Computed values

According to r2SCAN+D3(BJ), RuSe2 (P-3m1, no. 164) has a mean atomic volume of 19.3 A^3/atom. As measured, RuSe2 (Pa-3) has a volume of 17.42 Å³/atom (diffraction).

According to DFT-PBEsol, Y6AsP4Bi (C2/m, no. 12) (uniaxial [001] strain of -0.8%) has a mean atomic volume of 23.5 A^3/atom.

At the r2SCAN+rVV10 level, Ga2S2ClI (Pmm2) shows a mean atomic volume of 23.5 A^3/atom.

According to DFT-r2SCAN, Mn2Au4Zn3 (C2/m, no. 12) has a mean atomic volume of 15.9 A^3/atom.

According to DFT-r2SCAN, InGa6P3As4 (R3m, no. 160) (under biaxial strain of +2% in the (0001) plane) has a mean atomic volume of 23.1 A^3/atom.

At the DFT-r2SCAN level, Mg2Cd5Te7 (R3m, no. 160) (under biaxial strain of +2.25% in the (0001) plane) shows a mean atomic volume of 35.8 A^3/atom.

According to DFT-r2SCAN, Mg2Cu (P4/mmm, no. 123) has a mean atomic volume of 19.8 A^3/atom. Measurements on Mg2Cu (Fddd) find a volume of 18.22 Å³/atom (diffraction).

According to DFT-PBEsol, Mg2BeCd3S6 (P3m1, no. 156) has a mean atomic volume of 22.3 A^3/atom.

According to SevenNet-l3i5 (machine-learned potential), Sr3WO6 (C2/m, no. 12) (under biaxial strain of -1% in the (010) plane) has a mean atomic volume of 15.3 A^3/atom.

According to DFT-r2SCAN, SrP (P63/mmc) (started as NiAs type) has a mean atomic volume of 29.8 A^3/atom. Experiment gives SrP (P-62m) a volume of 28.14 Å³/atom (diffraction).

At the PET-OMAD-S (machine-learned potential) level, ordered PbS0.25Se0.5Te0.25 (C2/m, no. 12) (under biaxial strain of -1.5% in the (001) plane) shows a mean atomic volume of 28.4 A^3/atom.

According to DFT-r2SCAN, Y3La3Ta2O14 (C2, no. 5) has a mean atomic volume of 14.3 A^3/atom.

At the DFT-r2SCAN level, BaSrMg2In6 (C222) (-1.5% biaxial strain in the (001) plane) shows a mean atomic volume of 28.2 A^3/atom.

At the DFT-r2SCAN level, Ga5N3As2 (Cm) shows a mean atomic volume of 15.2 A^3/atom.

According to HSE06+D3, C12H8N2O4 (P-1) (at 4 GPa) has a mean atomic volume of 8.1 A^3/atom. As measured, C12H8N2O4 (P-1) at ambient pressure has a volume of 9.78 Å³/atom (298 K, diffraction).

At the DFT-PBEsol level, YGaBr6 (Fm-3m, no. 225) shows a mean atomic volume of 36.6 A^3/atom.

According to BEEF-vdW, OsIn3 (P4_2/mnm, no. 136) has a mean atomic volume of 23.7 A^3/atom.

According to rVV10, C12H8O2S (C2/c, no. 15) (P = 1.5 GPa) has a mean atomic volume of 9.4 A^3/atom. Experimentally, C12H8O2S (C2/c) at ambient pressure has a volume of 10.61 Å³/atom (173 K, diffraction).

At the PET-MAD-S 1.6+D3(BJ) (machine-learned potential) level, Cs2ZnI4 (P21/m) shows a mean atomic volume of 45.1 A^3/atom.

According to DFT-r2SCAN, Pt4NiCu5 (C2/m, no. 12) has a mean atomic volume of 13.1 A^3/atom.

At the DFT-HSE06 level, Ta3Cr2Mo4 (P-3m1, no. 164) (uniaxial [1-100] strain of +2.25%) shows a mean atomic volume of 15.4 A^3/atom.

According to DFT-r2SCAN, ordered CdS0.5Te0.5 (R3m, no. 160) (12% unlike-species pairs, R3m ordering) has a mean atomic volume of 30.1 A^3/atom.

At the DFT-r2SCAN level, NaCl-type LaP shows a mean atomic volume of 28.0 A^3/atom. When it is measured, the volume is 27.34 Å³/atom (diffraction).

According to Tersoff (force field), ordered Ge0.875Si0.125 (Cm, no. 8) has a mean atomic volume of 22.3 A^3/atom.